Calculated properties

Q: What does MS1 give for Co<sub>7</sub>Ge (Pmm2, #25)?
A: The theoretical band gap is 0.0 eV.

In experiments on CdS (zincblende, F-43m), the band gap is 2.46 eV (298 K).
Q: What does r2SCAN0 give for cadmium sulfide (CdS) (P6<sub>3</sub>mc, #186) (started as P63mc)?
A: The theoretical band gap is 3.2 eV.

Q: What does HSE06+D3 give for FeGaI<sub>6</sub> (Cm, #8) (at 1 GPa)?
A: The theoretical band gap is 1.9 eV.

Q: What does MVS give for Zr<sub>2</sub>Mn<sub>6</sub>B (Fm-3m, #225) (spins parallel)?
A: The theoretical band gap is 0.0 eV.

Experimentally, unstrained Li3N (P6/mmm) has a band gap of 2.2 eV (300 K).
Q: What does HSE06 give for Li3N (P6/mmm) (+2% biaxial strain in the (0001) plane)?
A: The theoretical band gap is 1.9 eV.

Task: estimate the revPBE0 result for In<sub>6</sub>TeSe<sub>2</sub>S<sub>3</sub> (P3m1, #156).
Answer: theoretical band gap 1.4 eV

Task: estimate the rev-vdW-DF2 result for Sn<sub>3</sub>TiS<sub>4</sub>Se<sub>4</sub> (P2/m, #10).
Answer: theoretical band gap 0.0 eV

When unstrained Sr3SiO (Pnma) is measured, the band gap is 0.84 eV (powder, diffuse reflectance).
Task: estimate the PBEsol0 result for orthorhombic antiperovskite Sr<sub>3</sub>SiO (+2.25% shear strain between [010] and [001]).
Answer: theoretical band gap 1.3 eV

Task: estimate the WC result for Cu5Ge (R32).
Answer: theoretical band gap 0.0 eV

Q: What does HSEsol give for Li<sub>2</sub>CaGe (Fm-3m, #225)?
A: The theoretical band gap is 0.3 eV.

Task: estimate the PBE0-1/3 result for C<sub>36</sub>H<sub>30</sub>Te<sub>6</sub> (P-1, #2).
Answer: theoretical band gap 2.8 eV

Q: What does PBEsol give for Ca<sub>2</sub>MnSbO<sub>6</sub> (C2/m, #12) (+3.6% shear strain between [001] and [010]) (remark: not the ground state)?
A: The theoretical band gap is 0.2 eV.